Simulation summary

compound	space group	case	theory	remark	result	experiment
In₃GaNP₂As	Pm, no. 6	-	PET-OMAD-S (machine-learned potential)	-	volume 21.8 Å³/atom	-
YTaN₂O	Pmc2₁, no. 26	-	AM05	-	computed smallest direct gap 1.981 eV	YTaN2O (alloy, Pnma): band gap = 2.1 eV (diffuse reflectance)
LaPtCu₂	R3m, no. 160	-	r2SCAN+rVV10	-	density of states within about 0.2 eV of the Fermi level 0.413 states/eV per atom; mean Fermi velocity 4.715 10⁵ m/s	-
Nb₈Cu₃Ag	I4mm, no. 107	-	DFT (LDA)	-	density of states within about 0.4 eV of the Fermi level 0.796 states/eV per atom	-
orthorhombic ZrMo₂O₈	-	+2% uniaxial deformation along [001], cell otherwise fixed	DFT (r2SCAN)	-	energy relative to the unstrained cell 2.285 meV/atom; uniaxial stress, positive in tension 1.871 GPa	-
Mg₂CdO₃	Pmmm, no. 47	in the unit cell of Mg₂ZnO₃	hybrid DFT (HSE06)	-	computed band gap 3.23 eV	-
LiAgCu	P3m1, no. 156	in the unit cell of PdAgCu	DFT-PBEsol	-	resistivity from phonons at 300 K (in the basal plane) 5.370 μΩ cm; resistivity from phonons at 300 K (along c) 14.10 μΩ cm; electron-phonon coupling constant λ 0.337; electrons' mean free path at 300 K 13.53 nm	-
GaIn4P2As3	Imm2	+2% biaxial strain in the (001) plane	hybrid DFT (HSE06)	-	volume 26.7 Å³/atom	-
Ag4I3Cl	Pm-3m	-	DFT (LDA)	-	bulk modulus 58 GPa	-
AuAsO₂	P2₁/m, no. 11	(001) plane strained biaxially by +1.6%	DD-RSH-CAM	-	computed smallest direct gap 3.281 eV	-
InY₂AlN₄	I4̄, no. 82	-	MACE-MPA-0+D3(BJ) (machine-learned potential)	-	elastic constant C44 63.04 GPa; Poisson's ratio (Hill average) 0.377; longitudinal speed of sound in a polycrystal 5.778 km/s; transverse speed of sound in a polycrystal 2.564 km/s; elastic Debye temperature 347.1 K	-
Rh₅Cd	P4/mmm, no. 123	-	hybrid DFT (HSE06)	without LO-TO splitting	highest zone-center phonon 239 cm-1	-